When hafnium zirconate (space group P-4m2) is calculated with LDA, the average volume per atom is 10.6 Å³ per atom.
We ran LDA on InGaS2 (space group P-6m2) and found that its average volume per atom is 22.7 Å³ per atom.
When InGaTe3 (space group P63/mmc) is calculated with PET-OMat-S (machine-learned potential), the average volume per atom is 33.2 Å³ per atom.
We ran PBE on Co3NiSi8 (space group C2/m) (-2.4% uniaxial strain along [001]) and found that its average volume per atom is 12.9 Å³ per atom.
In the lab, unstrained Bi2O2Se (I4/mmm) shows a volume of 18.49 Å³/atom (diffraction). We ran MACE-MPA-0+D3(BJ) (machine-learned potential) on Bi2O2Se (space group I4/mmm) (+3% uniaxial strain along [001]) and found that its average volume per atom is 18.8 Å³ per atom.
When PbHgS2 (space group I4/mcm) is calculated with PET-OMAD-S (machine-learned potential), the average volume per atom is 22.0 Å³ per atom.
When Pb2CGe (space group R3m) is calculated with PBE, the average volume per atom is 22.5 Å³ per atom.
We ran r²SCAN on Pt7PdGeSi7 (space group Pm) and found that its average volume per atom is 15.2 Å³ per atom.
In the lab, unstrained Sr2ZnMoO6 (I4/m) shows a volume of 12.46 Å³/atom (diffraction). When cubic Sr2ZnMoO6 (under biaxial strain of +1.5% in the (110) plane) is calculated with MACE-MPA-0 (machine-learned potential), the average volume per atom is 13.2 Å³ per atom.
Experimentally, unstrained IrO2 (P42/mnm) has a volume of 10.68 Å³/atom (diffraction). We ran PBEsol on IrO2 (space group Pa-3) (-1% biaxial strain in the (111) plane) and found that its average volume per atom is 9.5 Å³ per atom.
When KFe2As2 (space group I4/mmm) is calculated with PBE, the average volume per atom is 19.9 Å³ per atom.
When Ba2ZrTiO6 (space group P4/mmm) (-1% [110] uniaxial strain) is calculated with PBE, the average volume per atom is 14.1 Å³ per atom.